DFT results

rock salt NaCl, -1.5% biaxial strain in the (001) plane by DFT (PBEsol) → density 2.278 g/cm³, mean distance to the nearest neighbour 2.752 Å, shortest distance from Cl to its first shell of neighbours 2.752 Å, longest distance from Cl to its first shell of neighbours 2.812 Å, strain normal to the (001) plane 0.625 %; vs experimental value: unstrained NaCl (halite, Fm-3m): density 2.165 g/cm³ (298 K)
zinc blende AlAs (F-43m), -3.6% uniaxial strain along [110] by DFT (PBEsol) → density 3.754 g/cm³, mean distance to the nearest neighbour 2.437 Å, shortest distance from As to its first shell of neighbours 2.437 Å, longest distance from As to its first shell of neighbours 2.458 Å, mean transverse strain 0.907 %; vs experimental value: unstrained AlAs (F-43m): density 3.73 g/cm³ (300 K)
K4HBr3 (Pm-3m) by DFT (PBEsol) → density 2.462 g/cm³, mean distance to the nearest neighbour 3.223 Å, lattice constant a 6.446 Å, mean distance from Br to its 6 nearest neighbours 3.223 Å, mean distance from H to its 6 nearest neighbours 3.223 Å
cubic cobalt boride CoB (Pm-3m) by DFT (PBEsol) → density 7.826 g/cm³, mean distance to the nearest neighbour 2.126 Å, lattice constant a 2.455 Å, mean distance from the B site to its 8 nearest neighbours 2.126 Å; vs experimental value: CoB (orthorhombic, Pnma): density 7.25 g/cm³
rhombohedral CaGa2 intermetallic (R-3m) by DFT (PBEsol) → density 4.184 g/cm³, mean distance to the nearest neighbour 2.781 Å, lattice constant a 3.723 Å, lattice constant c 17.80 Å, mean distance from the Ga site to its 3 nearest neighbours 2.631 Å
rock salt ScS (Fm-3m) by DFT (PBEsol) → density 3.753 g/cm³, mean distance to the nearest neighbour 2.573 Å, lattice constant a 5.147 Å, mean distance from the S site to its 6 nearest neighbours 2.573 Å; vs experimental value: density 3.66 g/cm³ (x-ray), a = 5.199 Å (NaCl type, 298 K)
cubic Ru (Fm-3m) by DFT (PBEsol) (remark: doubtful) → density 12.55 g/cm³; vs experimental value: Ru (hcp, P63/mmc): density 12.36 g/cm³ (293 K, X-ray diffraction)
ZrSiC2 (R3m) by DFT (r2SCAN) → density 4.217 g/cm³, mean distance to the nearest neighbour 1.806 Å, lattice constant a 3.274 Å, lattice constant c 18.24 Å, mean distance from the Zr site to its 3 nearest neighbours 2.135 Å
HgZnSe2 (P3m1) by DFT (PBEsol) → density 6.881 g/cm³, mean distance to the nearest neighbour 2.503 Å, lattice constant a 4.145 Å, lattice constant c 6.876 Å, mean distance from the Se site to its 4 nearest neighbours 2.556 Å
rhombohedral Ca2NCl (R-3m) by DFT (PBEsol) → density 2.916 g/cm³, mean distance to the nearest neighbour 2.543 Å, lattice constant a 3.614 Å, lattice constant c 19.58 Å, mean distance from the Ca site to its 3 nearest neighbours 2.417 Å; vs experimental value: a = 3.666, c = 19.711 Å
tetragonal ordered Zn0.5Cd0.5Te (P-4m2) by DFT (PBEsol) → density 5.805 g/cm³, mean distance to the nearest neighbour 2.685 Å, mean distance from Cd to its 4 nearest neighbours 2.795 Å, mean distance from Zn to its 4 nearest neighbours 2.648 Å
MgCd3Te4 (P-43m) by DFT (PBEsol) → density 5.323 g/cm³, mean distance to the nearest neighbour 2.796 Å, lattice constant a 6.479 Å, mean distance from Cd to its 4 nearest neighbours 2.812 Å, mean distance from Mg to its 4 nearest neighbours 2.786 Å
B2 YRh (Pm-3m) by DFT (PBEsol) → density 8.236 g/cm³, mean distance to the nearest neighbour 2.929 Å, lattice constant a 3.382 Å, mean distance from the Y site to its 8 nearest neighbours 2.929 Å; vs experimental value: a = 3.41 Å (CsCl type, 298 K)
Ta3Ni (Pm-3m) by DFT (PBEsol) → density 15.60 g/cm³, mean distance to the nearest neighbour 2.829 Å, lattice constant a 4.001 Å, mean distance from the Ta site to its 12 nearest neighbours 2.829 Å
monoclinic B2PN (Cm) by DFT (PBEsol) → density 3.209 g/cm³, mean distance to the nearest neighbour 1.693 Å, lattice constant a 10.64 Å, lattice constant b 2.877 Å, lattice constant c 5.035 Å, β of the conventional cell 116.6 °
monoclinic magnesium bismuth arsenide Mg6BiAs3 (Cm) by DFT (PBEsol) → density 4.228 g/cm³, mean distance to the nearest neighbour 2.678 Å, lattice constant a 15.54 Å, lattice constant b 4.281 Å, lattice constant c 7.746 Å, β of the conventional cell 117.9 °
Heusler LiPd2Ge (Fm-3m), -2% uniaxial strain along [001] by DFT (PBEsol) → density 9.044 g/cm³, mean distance to the nearest neighbour 2.594 Å, shortest distance from Ge to its first shell of neighbours 2.594 Å, longest distance from Ge to its first shell of neighbours 2.594 Å, mean transverse strain 1.030 %
tetragonal TaCuNiAl intermetallic (P4mm) by DFT (PBEsol) → density 10.39 g/cm³, mean distance to the nearest neighbour 2.522 Å, lattice constant a 2.839 Å, lattice constant c 6.547 Å, mean distance from the Cu site to its 14 nearest neighbours 2.781 Å
cubic Sn3Y by DFT (PBEsol) → density 7.374 g/cm³, mean distance to the nearest neighbour 3.284 Å, lattice constant a 4.645 Å, mean distance from the Sn site to its 12 nearest neighbours 3.284 Å; vs experimental value: a = 4.667 Å (experimental value quoted from Kawashima et al.)
rhombohedral lead tin selenide PbSnSe2 (R-3m) by DFT (PBEsol) → density 7.343 g/cm³, mean distance to the nearest neighbour 2.997 Å, lattice constant a 4.259 Å, lattice constant c 20.89 Å, mean distance from the Se site to its 6 nearest neighbours 3.013 Å
hexagonal IrCu intermetallic (P-6m2) by DFT (PBEsol) → density 16.32 g/cm³, mean distance to the nearest neighbour 2.628 Å, lattice constant a 2.653 Å, lattice constant c 4.270 Å, mean distance from the Ir site to its 12 nearest neighbours 2.640 Å
cubic tin lead telluride Sn3PbTe4 (Pm-3m) by DFT (PBEsol) → density 7.085 g/cm³, mean distance to the nearest neighbour 3.157 Å, lattice constant a 6.313 Å, mean distance from Pb to its 6 nearest neighbours 3.157 Å, mean distance from Sn to its 6 nearest neighbours 3.157 Å
cubic Zn4Se3O (P-43m) by DFT (PBEsol) → density 5.525 g/cm³, mean distance to the nearest neighbour 2.194 Å, lattice constant a 5.367 Å, mean distance from Se to its 4 nearest neighbours 2.428 Å, mean distance from O to its 4 nearest neighbours 2.053 Å
In2AlN2As (I-4m2) by DFT (PBEsol) → density 5.932 g/cm³, mean distance to the nearest neighbour 2.149 Å, lattice constant a 3.659 Å, lattice constant c 15.03 Å, mean distance from the N site to its 4 nearest neighbours 2.091 Å